formula	symmetry	system	method	result	experiment
MoReS8Sn2	P3m1, #156	-3% (0001) biaxial strain	PBE+D3(BJ)	lattice constant a 3.291 Å; lattice constant c 23.81 Å; density 5.770 g/cm³; mean distance to the nearest neighbour 2.468 Å; shortest distance from Mo to its first shell of neighbours 2.431 Å; longest distance from Mo to its first shell of neighbours 2.436 Å	-
ordered MoS1.5Se0.5	P-6m2, #187	-	PBE+D3(BJ)	lattice constant a 3.180 Å; lattice constant c 24.49 Å; density 5.684 g/cm³; mean distance to the nearest neighbour 2.422 Å	-
GeHfO8Si2	P3m1, #156	at p = 3 GPa	r2SCAN meta-GGA	lattice constant a 5.508 Å; lattice constant c 9.233 Å; density 2.980 g/cm³; mean distance to the nearest neighbour 1.641 Å; shortest distance from O to its first shell of neighbours 1.590 Å; longest distance from O to its first shell of neighbours 1.927 Å	-
Cd2Sn2GeO8	C2/m	-	r2SCAN meta-GGA	lattice constant a 13.96 Å; lattice constant b 3.148 Å; lattice constant c 10.29 Å; density 6.173 g/cm³; mean distance to the nearest neighbour 1.994 Å; β of the conventional cell 127.9 °	-
MoTaW	P3m1, #156	-	DFT (PBE)	lattice constant a 4.536 Å; lattice constant c 2.796 Å; density 15.36 g/cm³; mean distance to the nearest neighbour 2.768 Å	-
O6Pb2SnTi	P4/mmm, #123	at p = 12 GPa	DFT (PBEsol)	lattice constant a 5.533 Å; lattice constant c 3.932 Å; density 9.338 g/cm³; mean distance to the nearest neighbour 2.096 Å	-
ordered Ga0.25Al0.75	C2/m, #12	-	DFT (PBE)	lattice constant a 9.627 Å; lattice constant b 2.936 Å; lattice constant c 4.906 Å; density 3.678 g/cm³; mean distance to the nearest neighbour 2.854 Å; β of the conventional cell 101.2 °	-
Li3Mn2NiO6	C2/m	-	PBE+U	lattice constant a 12.63 Å; lattice constant b 2.989 Å; lattice constant c 5.965 Å; β of the conventional cell 103.8 °	-
TaNbO4	Cmmm	-	DFT (PBEsol)	lattice constant a 6.975 Å; lattice constant b 6.980 Å; lattice constant c 2.876 Å; density 8.014 g/cm³; mean distance to the nearest neighbour 2.013 Å	-
AgAlCuPt	Pmmm, #47	under uniaxial strain of +0.5% in the [010] direction	r2SCAN meta-GGA	lattice constant a 3.546 Å; lattice constant b 3.907 Å; lattice constant c 4.160 Å; density 11.34 g/cm³; mean distance to the nearest neighbour 2.638 Å; shortest distance from Cu to its first shell of neighbours 2.638 Å	-
Mg2ZnO3	P-3m1	-0.5% biaxial strain in the (11-20) plane	DFT (PBEsol)	lattice constant a 2.988 Å; lattice constant c 7.271 Å; density 4.766 g/cm³; mean distance to the nearest neighbour 2.096 Å; shortest distance from Mg to its first shell of neighbours 2.087 Å; longest distance from Mg to its first shell of neighbours 2.111 Å	-
NbSi8Ti4Zr3	Pmm2, #25	+2.4% (010) biaxial strain	DFT (PBE)	lattice constant a 3.828 Å; lattice constant b 7.442 Å; lattice constant c 9.226 Å; density 4.944 g/cm³; mean distance to the nearest neighbour 2.646 Å; shortest distance from Ti to its first shell of neighbours 2.595 Å	-
anatase-type O2Zr	-	-	DFT (PBEsol)	lattice constant a 4.001 Å; lattice constant c 10.66 Å; density 4.796 g/cm³; mean distance to the nearest neighbour 2.067 Å; shortest distance from Zr to its first shell of neighbours 2.067 Å; longest distance from Zr to its first shell of neighbours 2.146 Å	O2Zr (phase not stated): density = 5.8 g/cm³ (engineering ceramic)
ordered Ge0.5Si0.5C	P-3m1, #164	-	rev-vdW-DF2	lattice constant a 3.214 Å; lattice constant c 11.47 Å; density 4.035 g/cm³; mean distance to the nearest neighbour 1.857 Å	-
O5Ta2	Cmmm, #65	under uniaxial strain of -2% in the [010] direction	DFT (PBE)	lattice constant a 3.914 Å; lattice constant b 12.88 Å; lattice constant c 3.891 Å; density 7.477 g/cm³; mean distance to the nearest neighbour 1.944 Å; shortest distance from Ta to its first shell of neighbours 1.899 Å	unstrained O5Ta2 (rhombic): density = 8.2 g/cm³
D019 SnTi3	-	at p = 9 GPa	DFT (PBEsol)	lattice constant a 5.711 Å; lattice constant c 4.607 Å; density 6.694 g/cm³; mean distance to the nearest neighbour 2.821 Å; shortest distance from Sn to its first shell of neighbours 2.847 Å; longest distance from Sn to its first shell of neighbours 2.856 Å	SnTi3 (D0_19, P63/mmc) at ambient pressure: a = 5.92, c = 4.76 Å; SnTi3 (P63/mmc) at ambient pressure: density = 6 g/cm³
ordered CdS0.25Se0.25Te0.5	P3m1, #156	under uniaxial strain of -1% in the [0001] direction	DFT (PBEsol)	lattice constant a 4.418 Å; lattice constant c 14.25 Å; density 5.625 g/cm³; mean distance to the nearest neighbour 2.656 Å; shortest distance from Cd to its first shell of neighbours 2.520 Å; longest distance from Cd to its first shell of neighbours 2.807 Å	-
Co3EuSn2	P6/mmm, #191	-	PBE+U	lattice constant a 9.672 Å; lattice constant c 4.053 Å	-
AgI3KLi	Pmm2, #25	-	DFT (PBEsol)	lattice constant a 4.379 Å; lattice constant b 4.412 Å; lattice constant c 10.71 Å; density 4.290 g/cm³; mean distance to the nearest neighbour 2.909 Å	-
GeLaPt2Sn	Pmm2, #25	under uniaxial strain of -1.5% in the [001] direction	DFT (PBEsol)	lattice constant a 4.499 Å; lattice constant b 4.509 Å; lattice constant c 10.19 Å; density 11.58 g/cm³; mean distance to the nearest neighbour 2.702 Å; shortest distance from Ge to its first shell of neighbours 2.452 Å	-
AgClPSb	Pm, #6	at p = 1.5 GPa	DFT (PBE)	lattice constant a 3.812 Å; lattice constant b 4.031 Å; lattice constant c 11.53 Å; density 5.626 g/cm³; mean distance to the nearest neighbour 2.637 Å	-
Ge3PbSe4	Pm, #6	-	r2SCAN+rVV10	lattice constant a 4.531 Å; lattice constant b 3.918 Å; lattice constant c 11.21 Å; density 6.184 g/cm³; mean distance to the nearest neighbour 2.585 Å; β of the conventional cell 90.05 °	-
Ti2VS4Se2	P3m1	-1% biaxial strain in the (0001) plane	PBE+D3(BJ)	lattice constant a 3.313 Å; lattice constant c 17.10 Å; density 4.420 g/cm³; mean distance to the nearest neighbour 2.410 Å; shortest distance from V to its first shell of neighbours 2.369 Å; longest distance from V to its first shell of neighbours 2.371 Å	-
W2Mo2S7Se	P3m1	-0.5% biaxial strain in the (0001) plane	PBE+D3(BJ)	lattice constant a 3.150 Å; lattice constant c 24.42 Å; density 6.831 g/cm³; mean distance to the nearest neighbour 2.411 Å; shortest distance from S to its first shell of neighbours 2.391 Å; longest distance from S to its first shell of neighbours 2.407 Å	-
Co6Ge6Zr	P6/mmm, #191	-	DFT (PBE)	lattice constant a 5.068 Å; lattice constant c 7.779 Å; density 8.451 g/cm³; mean distance to the nearest neighbour 2.458 Å	a = 5.061, c = 7.808 Å (diffraction), density = 8.45 g/cm³
Bi2GeSb2Te7	P-3m1, #164	-1% (0001) biaxial strain	rev-vdW-DF2	lattice constant a 4.304 Å; lattice constant c 24.05 Å; density 7.005 g/cm³; mean distance to the nearest neighbour 3.044 Å; shortest distance from Te to its first shell of neighbours 2.996 Å; longest distance from Te to its first shell of neighbours 3.260 Å	-
Ba4ORbSb3	I4/mcm, #140	-	DFT (PBE)	lattice constant a 9.054 Å; lattice constant c 16.66 Å; density 4.942 g/cm³; mean distance to the nearest neighbour 2.886 Å; shortest distance from O to its first shell of neighbours 2.546 Å; longest distance from O to its first shell of neighbours 2.546 Å	a = 8.937 Å (X-ray diffraction)
ordered MgGa0.5Al1.5O4	Cm, #8	under uniaxial strain of +1.2% in the [010] direction	DFT (PBEsol)	lattice constant a 16.85 Å; lattice constant b 3.150 Å; lattice constant c 5.356 Å; density 3.846 g/cm³; mean distance to the nearest neighbour 1.904 Å; shortest distance from O to its first shell of neighbours 1.761 Å	-
ordered BaZr0.5Ti0.5O3	P4/mmm, #123	at p = 16 GPa	DFT-LDA	lattice constant a 3.964 Å; lattice constant c 7.864 Å; density 6.850 g/cm³; mean distance to the nearest neighbour 2.103 Å; shortest distance from Zr to its first shell of neighbours 1.982 Å; longest distance from Zr to its first shell of neighbours 2.054 Å	-
alpha-GeTe	R3m	-	DFT (PBEsol)	lattice constant a 4.163 Å; lattice constant c 10.48 Å; density 6.339 g/cm³; mean distance to the nearest neighbour 2.829 Å; shortest distance from Te to its first shell of neighbours 2.829 Å; longest distance from Te to its first shell of neighbours 3.128 Å	a = 4.156, c = 10.663 Å (rhombohedral, hexagonal axes), density = 6.14 g/cm³
ordered W0.5Mo0.5S2	P-6m2, #187	-3% (0001) biaxial strain	PBE+D3(BJ)	lattice constant a 3.056 Å; lattice constant c 12.22 Å; density 6.854 g/cm³; mean distance to the nearest neighbour 2.385 Å; shortest distance from Mo to its first shell of neighbours 2.381 Å; longest distance from Mo to its first shell of neighbours 2.381 Å	-
ordered LiTa0.5Nb0.5O3	Fm-3m, #225	-	r2SCAN meta-GGA	lattice constant a 7.865 Å; density 5.238 g/cm³; mean distance to the nearest neighbour 2.128 Å	-